Calculated properties

With rev-vdW-DF2, we obtain for a free-standing 2D crystal of FeCl2 [R-3m] (3 monolayers) a work function of 5.69 eV. Calculations on a neutral N vacancy (next to 4 Ga and 2 Ti) in TiGa3N4 [Pm-3m] (32-atom cell, from the pure elements) with PBE yield a formation energy of 2.01 eV. Calculations on substitutional Sn on the Bi site (site 1 of 2) in ScRuBi2O6 [R3] (1 out of 6) with PBEsol yield a lattice constant a of 5.656 Å, a lattice constant c of 13.81 Å, a mean distance from the doped site to its 6 nearest neighbours of 2.464 Å and a change in volume per atom of 0.147 %. Calculations on Sb substituting for S (site 3 of 3) in ZrTiS3Se [P3m1] (1 in 12) with PBE+D3(BJ) (remark: doubtful) yield a net spin moment of the cell of 0.244 μB and a largest spin moment on one atom of 0.033 μB. With PET-OMat-S (machine-learned potential), we obtain for FePtNi [P3m1] a lowest optical phonon at the zone centre (negative if imaginary) of 84.76 cm⁻¹. Calculations on a free-standing 2D crystal of BiSbSe3 [R3m] (2 monolayers) with PBE+D3(BJ) yield a cleavage energy of 0.42 J/m2. With GFN1-xTB (tight binding), we obtain for ordered Sn0.125Ge0.625Si0.25 [P3m1] a density of states within about 0.4 eV of the Fermi level of 0.103 states/eV per atom. With PET-MAD-S 1.6 (machine-learned potential), we obtain for RuIrZnSn [P4mm] an elastic constant C44 of 90.98 GPa, a Poisson's ratio (Hill average) of 0.301, a longitudinal speed of sound in a polycrystal of 4.828 km/s, a transverse speed of sound in a polycrystal of 2.575 km/s and an elastic Debye temperature of 347.5 K. Calculations on a neutral Li-on-Sr antisite in Sr3LiSbO6 [R-3c] (44-atom simulation cell, with respect to the elemental phases) with PBE yield a formation energy of 4.18 eV. Calculations on substitutional Mo on the In site in GaInO3 [R3c] (dopant: Mo, 25%) with r2SCAN yield a net spin moment of the cell of 2.976 μB and a largest spin moment on one atom of 2.443 μB. Calculations on Fe substituting for Al in Sc3AlN [Pm-3m] (1 in 7) with PBEsol yield a lattice constant a of 4.373 Å, a mean distance from the doped site to its 12 nearest neighbours of 3.032 Å and a change in volume per atom of -0.157 %. With MACE-MPA-0 (machine-learned potential), we obtain for CeS (110) [Fm-3m] (slab thickness = 7.9 Å) a surface energy of 1.09 J/m2. Calculations on TiHf3Si2C6 [P31m] with AM05 (remark: doubtful: it includes the strain energy of another functional's geometry) yield a formation energy of -0.15 eV/atom. With PBEsol, we obtain for Zn5MgS3Te3 [P31m] a transverse speed of sound in a polycrystal of 2.200 km/s and an elastic Debye temperature of 253.8 K. With PET-OMat-S (machine-learned potential), we obtain for a neutral Na vacancy (site 1 of 4) in Na6AsPSe8 [P-4] (32-atom simulation cell, with respect to the elemental phases) a formation energy of 2.37 eV. Calculations on a sheet of AlCl3 [C2/m] (5 layers) with r²SCAN+rVV10 yield an ionization energy of 8.13 eV. In experiments on PtSi (Pnma), a = 5.595, b = 3.603, c = 5.932 Å (diffraction, on the paper's own axes) and the density is 12.47 g/cm³ (orthorhombic). Calculations on MnP-type PtSi with PBEsol yield a lattice constant a of 5.580 Å, a lattice constant b of 3.604 Å, a lattice constant c of 5.925 Å, a density of 12.44 g/cm³, a mean distance to the nearest neighbour of 2.423 Å and a shortest distance between two atoms of 2.423 Å. Experiment gives the (001) surface of MgO (Fm-3m) a surface energy of 1.15 J/m² (single crystal, (001) face, 298 K, in air, cleavage). Calculations on MgO (001) (slab thickness = 12.8 Å) with PBE yield a surface energy of 0.89 J/m2. With r2SCAN, we obtain for the (11-20) surface of ZrWC2 [P-6m2] (9.3 Å film) a surface energy of 3.37 J/m2. With MACE-MPA-0+D3(BJ) (machine-learned potential), we obtain for substitutional Si on the Ga site in β-GaSe (doped at 1 in 16, biaxially strained by -0.8% in the (0001) plane) a substitution energy of 0.74 eV. With PBEsol, we obtain for substitutional La on the Zr site in ZrSiC2 [P6_3mc] (1 out of 8) a lattice constant a of 3.347 Å, a lattice constant c of 11.08 Å, a mean distance from the doped site to its 4 nearest neighbours of 2.339 Å and a change in volume per atom of 1.971 %. Calculations on HT-CoLiO2 (11-20) (slab thickness = 8.4 Å) with RPBE yield a surface energy of 1.93 J/m2. With MACE-MPA-0 (machine-learned potential), we obtain for GaAl2P2As [Imm2] a volume of 21.6 Å³/atom. With PET-OMAD-S (machine-learned potential), we obtain for TaTiSi2 (010) [P-6m2] (slab thickness = 8.7 Å) a surface energy of 1.94 J/m2.